DFT results

At the PBEsol+D3(BJ) level, NaSH in Pbcm shows a volume of 15.4 Å³ per atom.

According to r2SCAN+rVV10, Ge3Bi2Te6 in R3m (-0.5% (0001) biaxial strain) has a volume of 30.4 Å³ per atom. When unstrained Ge3Bi2Te6 (R3m) is measured, the volume is 28.37 Å³/atom (diffraction).

According to rVV10, alpha-GeS has a volume of 22.2 Å³ per atom. In the lab, it shows a volume of 20.48 Å³/atom (diffraction).

At the SevenNet-l3i5 (machine-learned potential) level, the strontium lead tantalum oxide SrPbTa2O6 in Fm-3m shows a volume of 13.6 Å³ per atom.

At the PET-MAD-S 1.6 (machine-learned potential) level, CsGeI2Br in Pmmm (-2% uniaxial strain along [100]) shows a volume of 38.8 Å³ per atom.

At the r2SCAN level, Mg3SnGe2Si2N8 in P1 shows a volume of 11.8 Å³ per atom.

At the SevenNet-l3i5 (machine-learned potential) level, Mg4SnSiO8 in P3m1 shows a volume of 11.7 Å³ per atom.

According to AM05, MgSiP2 in P3m1 has a volume of 21.6 Å³ per atom. In the lab, MgSiP2 (I-42d) shows a volume of 20.65 Å³/atom (diffraction).

At the SevenNet-0 (machine-learned potential) level, CoPtNi2 in Pmmm shows a volume of 12.1 Å³ per atom.

At the LDA level, Li6O2ClBr in P4/mmm (+3.6% uniaxial strain along [001]) shows a volume of 11.7 Å³ per atom.

According to PET-OMat-S (machine-learned potential), Ti4CN3 in Pm-3m (-1% uniaxial strain along [110]) has a volume of 9.7 Å³ per atom.

According to rev-vdW-DF2, PbTiO2Se in Pmm2 has a volume of 18.0 Å³ per atom.